compound, space group, case, method, remark, result, lab value
PtCu2, P-3m1, +1.5% biaxial strain in the (0001) plane, GGA-PBE, -, lowest zone-center optical phonon frequency (negative if imaginary) 79.83 1/cm, -
In3N7Sc4, R3m, -, PW91, -, calculated VBM–CBM gap 0.84 eV, -
CZr, Fm-3m, fixed NbC cell, GGA-PBEsol, without LO-TO splitting, ω_max(Γ) 571 1/cm, -
ordered Si0.5Ge0.5O2, P2_1/c, +2.25% biaxial strain parallel to (001), GGA-PBE, -, average volume per atom 9.2 Å³ per atom, -
2H-AlCuO2, -, -, GGA-PBE, -, ρ 4.957 g/cm3; average nearest-neighbor distance ⟨d_NN⟩ 1.895 Å; unit-cell parameter a 2.882 Å; unit-cell parameter c 11.41 Å; minimum distance from Cu to any other atom 1.884 Å, "a = 2.858, c = 11.293 Å (diffraction); AlCuO2 (delafossite, R-3m): density = 5.06 g/cm³"
C49 Si2Ti, -, -, GGA-PBE, -, unit-cell parameter a 3.546 Å; unit-cell parameter b 13.56 Å; unit-cell parameter c 3.579 Å; ρ 4.014 g/cm3; average nearest-neighbor distance ⟨d_NN⟩ 2.504 Å, "density = 3.85 g/cm³ (C49, X-ray); Si2Ti (Cmcm): a = 3.55, b = 13.49, c = 3.55 Å (film, X-ray diffraction, on the paper's own axes)"
Ge2NiRu, P2_1/m, +2.4% biaxial strain parallel to (001), GGA-PBEsol, -, unit-cell parameter a 5.795 Å; unit-cell parameter b 3.178 Å; unit-cell parameter c 6.165 Å; ρ 8.923 g/cm3; average nearest-neighbor distance ⟨d_NN⟩ 2.410 Å; min. Ni–1NN distance 2.383 Å, -
Mg2NiF6, P42/mnm, -, PBE+U, -, max. atomic spin moment m_s 1.850 μB, -
GdRu2, Fd-3m, -, GGA-PBEsol, not the ground state, magnetization M 0.00 μB per atom, "GdRu2 (MgZn2 type, P63/mmc): saturation moment per atom = 2.1 μB (0 K)"
AgCo2CuNb2, Pmma, -, AM05, -, calculated VBM–CBM gap 0.00 eV, -
Nb2W2Mo, I4/mmm, -, LDA (VWN), -, electronic density of states near the Fermi level (within about 0.2 eV) 0.531 states/eV per atom, -
ordered Mg0.75Hg0.25O, Cmmm, -0.75% biaxial strain parallel to (100), GGA-PBE, -, maximum first-shell bond length around oxygen 2.393 Å; perpendicular strain ε_⊥ along the (100) normal 0.618 %, -
InBiO2, P4mm, -, PBE+D3(BJ), -, average volume per atom 18.2 Å³ per atom, -
CsCl-type CuY, -, fixed YRh cell, SevenNet-0 (machine-learned potential), without LO-TO splitting, ω_max(Γ) 113 1/cm, -
CoSe, P6_3/mmc, -, LDA, doubtful, avg. Fermi velocity v_F 3.269 10⁵ m/s, -
ordered Ge0.5Si0.5S2, I-4, -, PBE+D3, -, formation energy per atom -0.56 eV per atom, -
Hf5N6Ti, P4/mmm, under uniaxial strain of +1% in the [100] direction, GGA-PBEsol, -, average volume per atom 11.1 Å³ per atom, -
BaBiMnPb, Imm2, "uniaxial [001] strain of +3.6%, laterally clamped", GGA-PBE, -, electronic density of states near the Fermi level (within about 0.2 eV) 0.602 states/eV per atom; spin polarization ratio near the Fermi energy -1.38 %; max. atomic spin moment m_s 3.870 μB; energy difference ΔE with respect to the unstrained lattice 3.887 meV per atom; stress along the uniaxial loading direction (positive for tension) 1.150 GPa, -
AlAs3Ga3P, Amm2, under uniaxial strain of +0.8% in the [010] direction, HSE06@PBE, -, calculated lowest direct bandgap 1.394 eV, -
GeS2Se2Sn, -, 2D slab, r²SCAN, doubtful, valence band maximum below the vacuum level 6.47 eV, -
ordered Nb0.75Ta0.25O2, C222, +2% biaxial strain parallel to (100), PET-OMat-S (machine-learned potential), -, average volume per atom 12.8 Å³ per atom, -
SSeW, P-6m2, -, PBE+D3(BJ), -, calculated lowest direct bandgap 0.976 eV, "SSeW (alloy, P63/mmc): optical gap = 1.77 eV (1 layer, micro-photoluminescence peak)"
Hf2Se4Te2Ti, P3m1, -, rev-vdW-DF2, -, calculated VBM–CBM gap 0.00 eV, -
O3W, Pm-3m, "uniaxial [110] strain of -3%, laterally clamped", vdW-DF-C09, doubtful, m_e* 0.22 m0, "unstrained O3W (P21/c): electron mass = 0.9 m_e (298 K, approximate value)"
LaO6Sc2Y, P-3m1, +5.4% shear deformation between [11-20] and [0001], GGA-PBEsol, -, average nearest-neighbor distance ⟨d_NN⟩ 2.097 Å; min. O–1NN distance 2.011 Å; maximum first-shell bond length around oxygen 2.107 Å, -
trigonal In2S3, P-3m1, -2% biaxial strain parallel to (0001), HSE06@PBE, -, calculated VBM–CBM gap 1.33 eV, "In2S3 (γ, P-3m1): optical gap = 1.44 eV (300 K, Sb-doped, absorption)"
Cs2MnPtI6, P-3m1, -, GGA-PBEsol, -, magnetization M 0.33 μB per atom, -
chalcopyrite As2GeZn, -, +1.5% biaxial strain parallel to (001), r²SCAN, -, energy difference ΔE with respect to the unstrained lattice 3.481 meV per atom; avg. in-plane stress (+ = tension) 1.613 GPa, -
CaGeHNi, P4/nmm, +0.5% biaxial strain parallel to (100), PET-OMat-S (machine-learned potential), -, average volume per atom 15.5 Å³ per atom, unstrained CaGeHNi (P4/nmm): volume = 15.52 Å³/atom (diffraction)
N6Nb2Ti3Zr, P4/mmm, under uniaxial strain of +1.5% in the [100] direction, LDA, -, electronic density of states near the Fermi level (within about 0.4 eV) 0.447 states/eV per atom, -
MoN3W2, Amm2, -3% biaxial strain parallel to (010), GGA-PBE, -, maximum first-shell bond length around nitrogen 2.181 Å; perpendicular strain ε_⊥ along the (010) normal 2.354 %, -
Cd2MgO3, P-3m1, +1% biaxial strain parallel to (0001), MACE-MPA-0 (machine-learned potential), -, average volume per atom 12.4 Å³ per atom, -